Computed values

[DFT (LDA)] rocksalt zinc sulfide: mean carrier speed at the Fermi energy = 4.045 10⁵ m/s
[DFT-PBE] LaBiLu2O6 (lanthanum bismuth lutetium oxide) (Pm): volume per atom = 14.8 Å³/atom
[DFT-PBE] Nb5WC3B3 (P3m1), at 7.5 GPa: volume per atom = 11.3 Å³/atom
[SCAN] orthorhombic ruthenium diboride, uniaxial strain ε = -1% along [001]: calculated VBM–CBM gap = 0.00 eV [measured: unstrained RuB2 (orthorhombic layered, puckered boron honeycomb, Pmmn): band gap = 0 eV (metallic, no gap)]
[DFT-PBE] Ba2TiPbO6 (Fm-3m), -1.2% biaxial strain in the (001) plane: calculated VBM–CBM gap = 1.73 eV
[PET-OMAD-S (machine-learned potential)] AlIn2As2Sb (Imm2), uniaxial strain ε = -3% along [001]: volume per atom = 28.2 Å³/atom
[DFT-PBE] B1 barium selenide, +2.4% isotropic strain within the (001) plane (remark: without LO-TO splitting): highest phonon wavenumber at q = 0 (without LO–TO splitting) = 110 cm-1 [measured: unstrained BaSe (Fm-3m): highest zone-centre phonon = 100 cm⁻¹ (infrared reflection TO mode)]
[GFN1-xTB (tight binding)] B2NP (P-6m2), at a pressure of 2 GPa (remark: doubtful): reciprocal of the direction-averaged inverse hole effective mass = 0.206 m_0
[optB88-vdW] AuRuV2O7 (gold ruthenium vanadium oxide) (C2): magnetic moment per atom = 0.09 μB/atom
[DFT-PBEsol] Ga3Al2N5 (R3m), +1.5% biaxial strain in the (0001) plane: reciprocal of the direction-averaged inverse hole effective mass = 0.504 m_0, strain energy = 6.865 meV atom⁻¹, average in-plane stress (σxx + σyy)/2 (tensile > 0) = 6.591 GPa
[PET-OMat-S (machine-learned potential)] Ga3AlO6 (gallium aluminum oxide) (R3), +3% isotropic strain within the (0001) plane: volume per atom = 10.1 Å³/atom
[r2SCAN+D3(BJ)] AsTe (Fm-3m): calculated VBM–CBM gap = 0.00 eV
[DFT-PBE] YNi2B2C (I4/mmm), -3% uniaxial strain along [001]: average DOS within approximately ±0.2 eV of the Fermi level = 0.415 states/eV per atom, strain energy = 4.973 meV atom⁻¹, σ (uniaxial, tension positive) = -4.806 GPa
[DFT-PBE] intermetallic CoNiCu2 (Pmm2), uniaxial strain ε = +0.5% along [001]: magnetic moment per atom = 0.50 μB/atom
[rSCAN] Sn2GeSi (P3m1) (remark: doubtful: it includes the strain energy of another functional's geometry): E_form = 0.10 eV/atom
[DFT (LDA)] NaKH4N2 (Pm): lowest optical-branch frequency at the BZ center (negative for an imaginary mode) = -74.15 cm-1, direction-averaged optical dielectric constant = 2.995, direction-averaged n(0) = 1.731
[DFT-PBEsol] Ga2In4PSb5 (P3m1): volume per atom = 31.0 Å³/atom
[SevenNet-l3i5 (machine-learned potential)] 2H-silver aluminate: lowest optical-branch frequency at the BZ center (negative for an imaginary mode) = 46.71 cm-1
[SCAN] Na3VAs2Cl2 (Fmm2), at 2 GPa: reciprocal of the direction-averaged inverse hole effective mass = 0.465 m_0
[DFT-PBEsol] Ge2STe (Cm): electron effective mass = 0.15 m_0
[DFT-PBE] Nb8AsP7 (C2), +0.75% biaxial strain in the (001) plane: a-axis lattice constant = 4.790 Å, b = 11.54 Å, lattice parameter c = 9.476 Å, crystallographic density Dx = 6.561 g/cc, average nearest-neighbour interatomic distance = 2.540 Å, minimum first-shell coordination distance d_min of Nb = 2.523 Å
[DFT-PBEsol] AuAgK4SbAs (Cm), +0.75% isotropic strain within the (001) plane: a-axis lattice constant = 7.938 Å, b = 10.27 Å, lattice parameter c = 6.123 Å, crystallographic density Dx = 4.379 g/cc, average nearest-neighbour interatomic distance = 2.994 Å, minimum first-shell coordination distance d_min of Ag = 2.527 Å
[DFT-PBE] CdI2 (cadmium iodide), freestanding sheet: E_form = -0.71 eV/atom
[SevenNet-l3i5 (machine-learned potential)] Sn2Pb3Si3 (tin lead silicide) (P3m1) (remark: without LO-TO splitting): highest phonon wavenumber at q = 0 (without LO–TO splitting) = 430 cm-1